compound; space group; case; experiment; theory; remark; result
Be2SnGeAs4; I-4; +1% biaxial strain parallel to (001); -; PET-OMat-S (machine-learned potential); -; lowest q = 0 optical phonon frequency ν_opt (minus sign if imaginary) 85.86 cm-1
BaIrNiCu; R3m; -0.8% biaxial strain parallel to (0001); -; PBEsol; doubtful; avg. Fermi velocity vF 2.546 10⁵ m/s
BaSr2SiO5; Fmmm; -; -; r2SCAN+D3(BJ); -; cell volume per atom 15 A^3/atom
CsK2RhCl6; R-3; under an applied pressure of 6 GPa; -; PBEsol; -; lowest q = 0 optical phonon frequency ν_opt (minus sign if imaginary) 22.14 cm-1
Pd3Au; Cmmm; -; -; optB88-vdW; -; N(E) within ~0.2 eV of EF 1.493 states/eV per atom
Cu2PtAl3; Cmmm; -; -; TM; -; formation energy -0.4 eV/atom
KNaNb2O6; Pm; -; "KNaNb2O6 (alloy, Amm2): electronic permittivity 4.8 (99% dense, 295 K, oscillator fit to infrared reflectivity and THz spectra); Na0.5K0.5NbO3 (alloy, Amm2): refractive index 2.23 (film, at 670 nm, along c, 298 K, approximate value, waveguide refractometry)"; LDA; -; "ε∞ (isotropic average) 5.476; directionally averaged long-wavelength refractive index 2.340"
Na2Ga2SSe3; C2; -; -; PBEsol; -; theoretical minimum vertical band gap 1.934 eV
TiMo2N; P4/nmm; -; -; r2SCAN; -; N(E) within ~0.2 eV of EF 0.574 states/eV per atom
1T-HfS2; P-3m1; -; -; rev-vdW-DF2; doubtful: two programs disagree under rev-vdW-DF2; c-axis lattice thermal conductivity at room temperature 2.897 W m⁻¹ K⁻¹
CdMg2Zn2S2Te3; Cm; -; -; PBEsol; doubtful; hole effective mass (harmonic mean over directions) 0.305 m0
MgZrCo; Cmcm; at 9 GPa; -; PET-OMat-S (machine-learned potential); without LO-TO splitting; highest optical phonon frequency at Γ 319 cm-1
As4Se3; R-3m; under an applied pressure of 3 GPa; -; r2SCAN+D3(BJ); -; lowest q = 0 optical phonon frequency ν_opt (minus sign if imaginary) 35.03 cm-1
lithium niobite (LiNbO2); -; +0.8% biaxial strain parallel to (11-20); -; HSE06; -; theoretical VBM–CBM gap 2.3 eV
FePd; Fddd; -; -; HSE06; -; theoretical VBM–CBM gap 0.0 eV
AgIrS2; R-3m; -; -; r2SCAN; -; hole effective mass (harmonic mean over directions) 0.667 m0
In3GaSe2S2; R3m; +2% biaxial strain parallel to (0001); -; HSE06+D3(BJ); -; theoretical VBM–CBM gap 1.1 eV
BaAu2P4; Fddd; +1% biaxial strain parallel to (010); -; HISS; -; lowest q = 0 optical phonon frequency ν_opt (minus sign if imaginary) 18.76 cm-1
TiCuB; Cmcm; -1.5% biaxial strain parallel to (001); -; r2SCAN; without LO-TO splitting; highest optical phonon frequency at Γ 848 cm-1
Cd2Zn5S5Te2; R3m; -; -; PET-OMat-S (machine-learned potential); -; formation energy -0.6 eV/atom
CaAg2InS4; I-42m; -; -; PET-MAD-S 1.6 (machine-learned potential); -; lowest q = 0 optical phonon frequency ν_opt (minus sign if imaginary) 32.01 cm-1
Ti2N2O; I4/mmm; -; -; r2SCAN; -; cell volume per atom 14 A^3/atom
MgZnO2; C2/m; -2% strain applied along the [010] axis; MgZnO2 (alloy, P63mc): band gap 4.5 eV (film); HSEsol; -; theoretical minimum vertical band gap 4.244 eV
ZrPt7; Fm-3m; -; -; PBEsol; -; formation energy -0.5 eV/atom
CoFe; R-3m; -; CoFe (Pm-3m): ordered moment 2.9 μB (for Fe); HSE06; -; "N(E) within ~0.4 eV of EF 0.140 states/eV per atom; DOS spin polarization near EF 64.69 %; maximum zone-centre phonon frequency ω_max of the modelled cell 275.4 cm-1; maximum site-projected spin moment 3.337 μ_B"
ScAgAl; Amm2; -; -; r2SCAN+SOC; -; N(E) within ~0.4 eV of EF 0.628 states/eV per atom
TiMoRu3Co3; P-4m2; -; -; SevenNet-0 (machine-learned potential); -; formation energy -0.1 eV/atom
MgCrCl6; R-3; -; -; r2SCAN; -; "N(E) within ~0.2 eV of EF 0.514 states/eV per atom; DOS spin polarization near EF 98.83 %; VRH shear modulus G 21.61 GPa; Hill-averaged Young's modulus 53.83 GPa; elastic stiffness constant C11 61.01 GPa; elastic stiffness constant C12 16.51 GPa"
ScGaN2; P2/m; +1.2% biaxial strain parallel to (100); -; HSE06; -; lowest q = 0 optical phonon frequency ν_opt (minus sign if imaginary) -35.93 cm-1
zinc-blende SiGe; F-43m; +1.5% strain applied along the [110] axis; Si0.5Ge0.5 (diamond-type random alloy, Fd-3m): highest zone-centre phonon 490 cm⁻¹ (film, 300 K, Raman scattering); r2SCAN; without LO-TO splitting; highest optical phonon frequency at Γ 414 cm-1
Sc3AlN4; I4/mmm; under an applied pressure of 10 GPa; -; LDA; -; theoretical VBM–CBM gap 0.2 eV
Rh4SiP; R-3m; -; -; HSE06; -; formation energy -1.0 eV/atom